Calculated properties

Calculations on Ba_Cs in HgPdCs₂Cl₆ [I4/mmm] (sublattice concentration 1/6) with HSE06 hybrid DFT yield a theoretical largest Eg near the Fermi energy of 1.823 eV and a theoretical energy separation between the highest filled and lowest empty states of 0.000 eV.
With HSE06 hybrid DFT, we obtain for Tl_Ta⁰ in TaTl₂KSe₄ [I-42m] (cell size N_atoms = 32) a theoretical largest Eg near the Fermi energy of 2.032 eV.
With HSE06 hybrid DFT, we obtain for S_P⁰ in VCsP₂S₇ [C2] (cell size N_atoms = 33) a theoretical largest Eg near the Fermi energy of 1.298 eV, a theoretical energy separation between the highest filled and lowest empty states of 1.298 eV, a total spin magnetic moment of the cell of 5 μB and a maximum spin magnetic moment on a single atom of 1.842 μB.
As measured, undoped Ta2Zn3O8 (C2/c) has a band gap of 4.5 eV (powder, UV-Vis diffuse reflectance). With DSH, we obtain for Sb_Zn (site 2 of 2) in Ta₂Zn₃O₈ [C2/c] (sublattice concentration 1/6) (remark: doubtful) a theoretical largest Eg near the Fermi energy of 2.427 eV.
Calculations on V_N⁰ (next to 2 Al and 2 Ga) in ordered In₀.₂Ga₀.₂Al₀.₆N [Cm] (cell size N_atoms = 30) with HSE06 hybrid DFT (remark: doubtful: the run may have ended in a false, metastable or unconverged electronic or spin state) yield a theoretical largest Eg near the Fermi energy of 2.875 eV, a theoretical energy separation between the highest filled and lowest empty states of 0.000 eV, a total spin magnetic moment of the cell of 0.000 μB and a maximum spin magnetic moment on a single atom of 0.000 μB.
Experiment gives undoped GaAs (phase not stated) a band gap of 1.43 eV (near room temperature). Calculations on Sb_Ga in 2H-gallium monoarsenide (sublattice concentration 1/18) with r2SCAN meta-GGA (remark: doubtful) yield a theoretical largest Eg near the Fermi energy of 0.286 eV.
With HSE06+D3(BJ), we obtain for Li₂TeCl₆ [P-31m] a theoretical largest Eg near the Fermi energy of 3.448 eV and a theoretical energy separation between the highest filled and lowest empty states of 3.448 eV.
With DFT (PBEsol), we obtain for V_I⁰ (4-fold site) in alpha-caesium tetraiodocadmate (cell size N_atoms = 28) a theoretical largest Eg near the Fermi energy of 1.516 eV and a theoretical energy separation between the highest filled and lowest empty states of 0.524 eV.